1. Mg2ZnCdSe4 (space group Cm), +2% biaxial strain in the (010) plane: r2SCAN meta-GGA volume 26.6 Å^3/atom
2. rhombohedral Ca2IO6Tl (space group R3, no. 146): DFT (PBEsol) volume 15.3 Å^3/atom
3. Hf3TiC4 (space group P4/mmm): DFT (PBEsol) volume 11.7 Å^3/atom
4. orthorhombic PdRb2S2 (space group Immm, no. 71), uniaxial strain ε = +1% along [100]: r2SCAN+SOC volume 26.6 Å^3/atom
5. In4Se3S (space group R3m), at 1 GPa: r2SCAN+D3(BJ) volume 27.8 Å^3/atom
6. rhombohedral AlN4Sc3 (space group R-3m, no. 166), +2% isotropic strain within the (0001) plane: r2SCAN meta-GGA volume 11.0 Å^3/atom
7. cubic Cu3Ta (space group Pm-3m, no. 221): DFT (PBEsol) volume 13.3 Å^3/atom
8. hexagonal Al3CoGe2Sc3 (space group P-62m, no. 189), +1% isotropic strain within the (10-10) plane: SevenNet-l3i5 (machine-learned potential) volume 17.2 Å^3/atom
9. trigonal Al2GaIn3N6 (space group P3m1, no. 156): r2SCAN+SOC volume 13.1 Å^3/atom
10. hexagonal tin(IV) oxide (space group P6322, no. 182): MACE-MPA-0+D3(BJ) (machine-learned potential) volume 24.4 Å^3/atom [lab value: SnO2 (P42/mnm): volume = 11.92 Å³/atom (diffraction)]
11. orthorhombic Cu4InLa (space group Cmmm, no. 65): HSE06 hybrid DFT volume 18.0 Å^3/atom
12. Hg3As2I2 (space group P-1): r2SCAN+D3(BJ) volume 31.2 Å^3/atom
13. rock-salt ScN (space group Fm-3m): SCAN volume 11.4 Å^3/atom [lab value: volume = 11.39 Å³/atom (diffraction)]
14. orthorhombic SnV5 (space group Cmmm, no. 65): r2SCAN+SOC volume 14.4 Å^3/atom
15. rhombohedral AgCl6Ta (space group R-3, no. 148), at 1.5 GPa: rev-vdW-DF2 volume 23.1 Å^3/atom
16. orthorhombic NaSeTeY (space group I212121, no. 24): PET-MAD-S 1.6 (machine-learned potential) volume 33.2 Å^3/atom
17. tetragonal GaSc2Zn (space group P4/mmm, no. 123): rev-vdW-DF2 volume 18.4 Å^3/atom
18. rhombohedral Mo4Pt (space group R-3m, no. 166): HSE06 hybrid DFT volume 15.4 Å^3/atom
19. cubic InNb6Ta (space group Pm-3, no. 200): SOGGA11 volume 18.6 Å^3/atom
20. rhombohedral Pb3Se8Te (space group R-3m, no. 166): DFT-LDA volume 25.9 Å^3/atom
21. Ca2Ir2GaSi (space group P4mm): WC volume 20.1 Å^3/atom
22. tetragonal AlAs2Ga2P (space group I-4m2, no. 119): r2SCAN+D4 volume 21.7 Å^3/atom
23. cubic BiNa2O6Ta (space group Fm-3m, no. 225): MS1 volume 13.2 Å^3/atom
24. tetragonal AlGa2P3 (space group I-4m2, no. 119), +1.5% isotropic strain within the (001) plane: WC volume 20.9 Å^3/atom